Calculated properties

Calculations on Pt8Al (I4/mmm) with MEAM (force field) yield a lowest ω_opt(Γ) (< 0 if imaginary) of 102.1 cm-1.
Calculations on C6H9BF3NO (P2_1/c) with r2SCAN+D3(BJ) yield a bulk elastic modulus of 16 GPa.
Calculations on CsNa2Sb (R3m) with HSE06 yield a theoretical band-gap energy of 0.66 eV.
With G0W0+BSE, we obtain for MgLa2HfO6 (R-3) (remark: doubtful) a binding energy E_bind of the lowest momentum-direct exciton of 0.670 eV, an E_X (lowest bright state) of 6.512 eV and a n_BSE(589 nm) of 2.064.
Measurements on SSn (orthorhombic, Pnma) find a density of 5.22 g/cm³ (298 K). Calculations on SSn (Pm-3m) with r2SCAN yield a mass per unit volume of 5.647 g/cm³, a mean NN distance of 3.065 Å, a lattice parameter along the a axis of 3.539 Å and a S-site bond length averaged over the 8 nearest neighbours of 3.065 Å.
With TM, we obtain for Si2Y (I4_1/amd) (with the lattice vectors of USi2) a DOS near E_F (about ±0.2 eV) of 0.424 states/eV per atom.
Calculations on CaAu2GeS2Se2 (P21212) with r2SCAN yield a directionally averaged hole effective mass (harmonic mean) of 0.623 m0.
With SevenNet-l3i5 (machine-learned potential), we obtain for CoHf4Zr (P4/mmm) (-1.2% [001] uniaxial strain) a volume of 20.1 Å³ per atom.
Calculations on MoPt2Se6 (C2/m) with PBEsol+DMFT yield a largest local d moment surviving at long times in the paramagnet of 1.872 Bohr magnetons and a maximum equal-time d-shell moment of 2.441 Bohr magnetons.
Calculations on Au5Pt (P-62m) with MACE-MPA-0 (machine-learned potential) yield a volume of 17.6 Å³ per atom.
Measurements on C4H6O2 (P21/c) at ambient pressure find a volume of 8.96 Å³/atom (180 K, diffraction). With r2SCAN+D4, we obtain for C4H6O2 (P2_1/c) (pressurized to 1.5 GPa) a volume of 7.7 Å³ per atom.
With PBEsol, we obtain for Co2Pd8Pt (C2/m) (with the lattice vectors of Co2PtNi8) a DOS near E_F (about ±0.4 eV) of 1.034 states/eV per atom, a spin polarisation near the Fermi level of -19.87 % and a largest atomic spin magnetic moment of 1.736 Bohr magnetons.
With rVV10, we obtain for CO2 (Pbcn) (-0.75% biaxial strain in the (100) plane) a m_e* of 0.71 m0.
Calculations on BaSrZr2O6 (Imm2) (-1% uniaxial strain along [100]) with rSCAN yield a theoretical minimum vertical band gap of 4.107 eV.
With SevenNet-l3i5 (machine-learned potential), we obtain for BaAl2B2O7 (Cmcm) a G_Hill of 35.72 GPa, a Hill-averaged Young's modulus of 93.64 GPa, an isotropic Poisson ratio (VRH) of 0.311, an aggregate compressional wave velocity V_P of 5.980 km/s, a polycrystalline transverse sound velocity of 3.133 km/s and a Debye temperature derived from elastic moduli of 451.3 K.
With PBEsol, we obtain for CoTa7 (Im-3m) an isotropic Poisson ratio (VRH) of 0.396, an aggregate compressional wave velocity V_P of 4.076 km/s, a polycrystalline transverse sound velocity of 1.690 km/s and a Debye temperature derived from elastic moduli of 222.9 K.